DFT results

[PET-MAD-S 1.6 (machine-learned potential)] B2 CsBr, P = 6 GPa: average volume per atom = 32.1 Å³/atom
[SevenNet-0 (machine-learned potential)] orthorhombic Hf5TaN6 [Amm2], biaxial ε∥ = -0.8%, (001) plane: average volume per atom = 11.4 Å³/atom
[PBEsol] AuCu2 [I4/mmm]: average volume per atom = 13.3 Å³/atom
[PET-OMat-S (machine-learned potential)] tetragonal MgZnO2 [P-4m2], biaxial ε∥ = -0.8%, (110) plane: average volume per atom = 12.2 Å³/atom
[MACE-MPA-0 (machine-learned potential)] rhombohedral Hf4Zr3N7 [R-3m]: average volume per atom = 11.9 Å³/atom
[PBEsol] orthorhombic SnSiO4 [Cmmm], uniaxial strain ∥ [001]: +1%: average volume per atom = 10.0 Å³/atom
[SevenNet-0 (machine-learned potential)] monoclinic CoCu3Al5 [P2/m]: average volume per atom = 15.5 Å³/atom
[PBE] orthorhombic Ni5CuBi2 [Amm2]: average volume per atom = 14.6 Å³/atom
[SevenNet-0 (machine-learned potential)] tetragonal TiCo2Al [P4/mmm], uniaxial strain ∥ [001]: -3%: average volume per atom = 12.3 Å³/atom
[PBEsol] NbMo2Al6 [C222]: average volume per atom = 15.6 Å³/atom
[PBEsol] monoclinic WMoGe2Si2 [Cm]: average volume per atom = 14.1 Å³/atom
[SevenNet-l3i5 (machine-learned potential)] tetragonal CeLaTa2Se2 [P4mm]: average volume per atom = 26.1 Å³/atom
[PET-OMat-S (machine-learned potential)] trigonal Sc2TaNbN4 [P3m1], biaxial ε∥ = +2.4%, (11-20) plane: average volume per atom = 11.4 Å³/atom
[PET-OMat-S (machine-learned potential)] tetragonal BaSrZr2O6 [P4/mmm], P = 2 GPa: average volume per atom = 14.7 Å³/atom
[LDA] ZrPdSe4 [P2/m], -1.2% uniaxial strain along [001]: average volume per atom = 21.2 Å³/atom
[PBEsol] rhombohedral Zr2Ti2CN3 [R-3m], biaxial ε∥ = +1.5%, (0001) plane: average volume per atom = 11.0 Å³/atom
[rigid-ion Morse (force field)] rhombohedral BaSc2TiO6 [R32]: average volume per atom = 13.2 Å³/atom
[PET-OMat-S (machine-learned potential)] AgIn [R-3m]: average volume per atom = 21.4 Å³/atom
[PBEsol] Ag5In3Bi4 [Pmm2]: average volume per atom = 23.9 Å³/atom
[CHGNet 0.3.0 (machine-learned potential)] cubic PbTiO3 [Pm-3m], P = 7.5 GPa: average volume per atom = 12.0 Å³/atom [measured: PbTiO3 (P4mm) at ambient pressure: volume 12.66 Å³/atom (90 K, diffraction)]
[PET-OMAD-S (machine-learned potential)] tetragonal Na2TaNbO6 [P4/m], biaxial ε∥ = +3%, (001) plane: average volume per atom = 12.5 Å³/atom
[MS2] tetragonal MgLaLuO4 [I4mm], P = 6 GPa: average volume per atom = 12.0 Å³/atom
[SevenNet-0 (machine-learned potential)] monoclinic HfTi3O8 [P2/m], biaxial ε∥ = -1%, (001) plane: average volume per atom = 11.1 Å³/atom
[PBEsol] rhombohedral Ge3Si3N8 [R3], biaxial ε∥ = -1.6%, (10-10) plane: average volume per atom = 10.2 Å³/atom
[EAM (force field)] Fe2CoNi2 [I4mm] (remark: doubtful: it relaxed to a cell whose proportions differ from the given one's by over 8%): average volume per atom = 11.4 Å³/atom
[PBE] trigonal LaYO3 [P3m1]: average volume per atom = 15.2 Å³/atom
[PBE] Co2Ni2SiGe [P3m1] (remark: doubtful): average volume per atom = 11.4 Å³/atom
[WC] rhombohedral Cs4BiNbCl12 [R-3m]: average volume per atom = 29.7 Å³/atom
[PBE] orthorhombic GeSi3O8 [Pmmm], uniaxial strain ∥ [001]: -1%: average volume per atom = 8.5 Å³/atom
[PET-OMAD-S (machine-learned potential)] TaVO5 [Cmcm], at 2 GPa: average volume per atom = 15.3 Å³/atom [measured: TaVO5 (Pnma) at ambient pressure: volume 16.19 Å³/atom (diffraction)]
[PET-OMAD-S (machine-learned potential)] WC-type TaC: average volume per atom = 11.3 Å³/atom [measured: TaC (Fm-3m): volume 11.04 Å³/atom (diffraction)]
[PET-MAD-S 1.6+D3(BJ) (machine-learned potential)] hexagonal AlBNP [P-6m2], uniaxial strain ∥ [11-20]: -3%: average volume per atom = 14.0 Å³/atom